Computed values

When HfZr3O8 in I-42m is calculated with PBE+rVV10L, the theoretical electronic band gap is 4.18 eV. When a (10-10)-oriented wurtzite MgO surface in P63mc (14.3 Å film) is calculated with MS2, the theoretical electronic band gap is 3.14 eV. Measurements on bulk MgO (Fm-3m) find a band gap of 7.8 eV.